First-principles data

Cu4Al7GeO16 in P2/m, No. 10
functional: r2SCAN+U
formation energy: -2.5 eV/atom

TbO(NO3) in Aem2
functional: r2SCAN meta-GGA
formation energy: -1.8 eV/atom

Ca32Ti7MoN32 in P1, No. 1
functional: r2SCANh
formation energy: -1.3 eV/atom

LuCl3 in P6_3/mmc, No. 194
functional: r2SCAN+rVV10
formation energy: -2.5 eV/atom
experiment: LuCl3 (C2/m): formation enthalpy = -227.8 kcal/mol (298 K, solution calorimetry)

Sc2TiO5 in Cmc2_1, No. 36
functional: r2SCAN meta-GGA
formation energy: -3.7 eV/atom

Sc3Ni2Ir in P-3m1, No. 164
functional: r2SCAN+rVV10
formation energy: -0.7 eV/atom

Na5InS4 in P21/m
functional: r2SCAN meta-GGA
formation energy: -1.2 eV/atom

GdCoAl5 in P4/mmm, No. 123
functional: r2SCAN meta-GGA
formation energy: -0.4 eV/atom

AgScTe2 in P-42_1m, No. 113
functional: r2SCAN+rVV10
formation energy: -0.9 eV/atom

Ba2ScAsO6 in Fm-3m, No. 225
functional: DFT (PBEsol)
formation energy: -2.7 eV/atom

InGa2N3 in Cmc2_1, No. 36
functional: HSE06+D3
formation energy: -0.4 eV/atom

orthorhombic SrPbO3 in Pnma
functional: DFT (PBEsol)
formation energy: -1.8 eV/atom
experiment: formation enthalpy = -949.4 kJ/mol (powder, 298.15 K, isoperibol solution calorimetry in 6M HCl)

tetragonal BiOCl in P4/nmm, No. 129, spin-paired calculation
functional: r2SCAN+rVV10
formation energy: -1.5 eV/atom
experiment: BiOCl (P4/nmm): formation enthalpy = -366.9 kJ/mol (298.15 K)

In17Al18BP36 in Pm, No. 6
functional: r2SCANh
formation energy: -0.6 eV/atom

Y2Zn3 in Immm
functional: r2SCAN+rVV10
formation energy: -0.3 eV/atom

BaSrLaBiO6 in Pc
functional: HSE06 hybrid DFT
formation energy: -2.4 eV/atom

Ga3O3N in R-3m, No. 166
functional: r2SCAN meta-GGA
formation energy: -1.6 eV/atom

BaPd2S4 in P2_1/m, No. 11
functional: r2SCAN+rVV10
formation energy: -1.0 eV/atom

La2SiO4Se in Pbcm, No. 57
functional: HSE06 hybrid DFT
formation energy: -3.2 eV/atom

Ti3Cu4Al2 in Cmcm, No. 63
functional: r2SCAN meta-GGA
formation energy: -0.3 eV/atom

Zn3Te2Se in Cc, No. 9
functional: r2SCAN meta-GGA
formation energy: -0.6 eV/atom

SrPtIn in Pnma, No. 62
functional: r2SCAN meta-GGA
formation energy: -0.9 eV/atom

BaMg2P2 in P-3m1, No. 164
functional: r2SCAN meta-GGA
formation energy: -1.1 eV/atom

alpha-Na2MoO4
functional: r2SCAN+rVV10
formation energy: -2.3 eV/atom
experiment: formation enthalpy = -364 kcal/mol (298 K)

LaY17Ir6O36 in P1, No. 1
functional: r2SCANh
formation energy: -3.1 eV/atom

MoPt5 in C2/m, No. 12
functional: r2SCAN meta-GGA
formation energy: -0.2 eV/atom

Ba3Pt2Bi3 in Cmcm, No. 63
functional: r2SCAN+rVV10
formation energy: -0.9 eV/atom

NiGa15Si8Te8 in C2, No. 5
functional: r2SCANh
formation energy: -0.2 eV/atom

CeCuGe in P6_3/mmc, No. 194
functional: r2SCAN meta-GGA
formation energy: -0.7 eV/atom

Sr2LaTa3O11 in Immm, No. 71
functional: HSE06 hybrid DFT
formation energy: -3.2 eV/atom

In4SiSb2Te in I-42m, No. 121
functional: r2SCAN+rVV10
formation energy: -0.2 eV/atom

Sc4Se2S3 in C2/m
functional: r2SCAN meta-GGA
formation energy: -2.1 eV/atom